DFT (r2SCAN) run on Ce8Pt2ZrO20 in C2/m finished: net magnetization = 0.0 Bohr magnetons per atom
DFT (r2SCAN) run on Co5Ga4Sb2 in C2/m finished: net magnetization = 0.0 Bohr magnetons per atom
RPA, on RPBE's structures run on antiperovskite Ni3InN, (100) surface plane, sites: 1 finished: CO adsorption energy (RPA) = -1.33 eV
r²SCAN+rVV10 run on HgZn3Se3S in Cm finished: cell volume per atom = 23 Å^3/atom
r²SCAN+U run on Ag2Ru2O7 in Fd-3m finished: cell volume per atom = 12 Å^3/atom
an estimate of Ce³⁺'s light (PBEsol ΔSCF and a learned potential's force constants, scaled to measurement) run on NaLiCaBr4 in Pnma finished: predicted energy of the 5d–4f luminescence of Ce³⁺ = 3.51 eV
the study of adsorption in HSE06 (starting from r²SCAN's structures) run on BeZnSi2As4 in I-4, (100) surface finished: ΔE_ads(CO) at the HSE06 level = -0.59 eV
DFT-PBEsol run on YTaNb26V26C54 in P-3m1 finished: net magnetization = 0.0 Bohr magnetons per atom
DFT (r2SCAN) run on V5B12 in C2/m, (001) surface plane finished: work function φ = 6.5 eV
r²SCANh run on BiTa7V7ReO40 in Cm finished: cell volume per atom = 16 Å^3/atom
HSEsol run on Be6Ga8AlSi6B3N24 in P1 finished: ΔEf = -1.1 eV atom⁻¹
hybrid DFT (HSE06) run on Bi7As9O24 in P1 finished: calculated VBM–CBM gap = 3.9 eV
DFT (r2SCAN) run on Ta7Ru16Al9 in P4/mmm finished: ρ = 11.30 g cm⁻³, signed distance to the hull of all other phases (positive above) = 2 meV/atom, energy of cohesion = 6.72 eV atom⁻¹, DOS at EF = 0.20 per eV per atom
r²SCAN+rVV10 run on CuZn2GaTe4 in I-42m finished: cell volume per atom = 28 Å^3/atom
r²SCAN+rVV10 run on KBa4GaAs2Te3 in P2_1/c finished: net magnetization = 0.0 Bohr magnetons per atom
r²SCAN+rVV10 run on Al2Si4O10(O2) in P-1 finished: net magnetization = 0.0 Bohr magnetons per atom
DFT (r2SCAN) run on MnFe6Al3 in P2_1/m finished: ρ = 6.24 g cm⁻³, signed distance to the hull of all other phases (positive above) = 69 meV/atom, energy of cohesion = 4.35 eV atom⁻¹, DOS at EF = 0.49 per eV per atom
r²SCAN+rVV10 run on NaGdGe30Te24Se8 in R3m (remark: the magnetic order is undecided) finished: net magnetization = 0.1 Bohr magnetons per atom
r²SCAN+rVV10 run on Ba2La3Ru3 in P6_3/mcm finished: ρ = 7.18 g cm⁻³, signed distance to the hull of all other phases (positive above) = 185 meV/atom, energy of cohesion = 4.62 eV atom⁻¹, DOS at EF = 0.59 per eV per atom
DFT (r2SCAN) run on Sc7PtSb3Te3 in R3 finished: ρ = 5.97 g cm⁻³, signed distance to the hull of all other phases (positive above) = 76 meV/atom, energy of cohesion = 4.65 eV atom⁻¹, DOS at EF = 0.42 per eV per atom
DFT (r2SCAN) run on Y2Ni17 in R-3m, elements: metals finished: minimum anti-site pair energy = 1.92 eV
DFT (r2SCAN) run on NbNi4Pb in P4/nmm finished: ρ = 9.69 g cm⁻³, energy of cohesion = 4.79 eV atom⁻¹, DOS at EF = 0.384 per eV per atom
the study of doping limits (r²SCAN, against HSE06's band edges) run on Cs4SnTe2Se2 in Pnma finished: Fermi-level limit for hole doping, measured upward from the top of the valence band = 0.18 eV, n-type Fermi-level pinning position below the conduction band edge = -0.25 eV, larger of the doping-limit offsets EC − E_lim(n) and E_lim(p) − EV = 0.18 eV
DFT (r2SCAN) run on K5Cu10Mg2Sb4Se2F7 in I4/mmm, (001) surface, slab: large finished: adsorption energy of OOH calculated with the r²SCAN functional = 2.42 eV
DFT (r2SCAN) run on Ag5CrF8 in Pnnm finished: cell volume per atom = 14 Å^3/atom
r²SCAN+U run on barium nickelate in Pnma finished: ρ = 6.12 g cm⁻³, signed distance to the hull of all other phases (positive above) = -70 meV/atom
DFT (r2SCAN) run on TmLuCl6 in R-3 (remark: 4f levels left out) finished: calculated VBM–CBM gap = 5.3 eV
hybrid DFT (HSE06) run on NaAlSi2N4 in Pc finished: calculated minimum direct band gap = 4.99 eV
r²SCAN+rVV10 run on CaPb2O2Br2 in C2/m finished: ρ = 6.45 g cm⁻³, signed distance to the hull of all other phases (positive above) = -8 meV/atom, energy of cohesion = 4.25 eV atom⁻¹
DFT (r2SCAN) run on PrRu2B2 in Fddd, (111) surface finished: work function φ = 3.0 eV
DFT (r2SCAN) run on InZr2N2 in R3m, point defect V(In)^0, In-rich finished: formation enthalpy = 1.4 eV
DFT (r2SCAN) run on Ru2AlGe in Fm-3m, (211) surface plane finished: E_surf = 2.2 J/m^2